Hf2Mg2Pd in #139 by PBEsol → net magnetic moment 0.00 μB/atom
O25Rb26Si6 in #2 by r²SCAN → net magnetic moment 0.00 μB/atom
Ga2U in #191 by r²SCAN → net magnetic moment 0.00 μB/atom; vs observed: saturation moment per atom = 0.9033 μB (4.2 K, spontaneous magnetization)
Ba2Ru in #225 by r2SCAN+rVV10 → net magnetic moment 0.00 μB/atom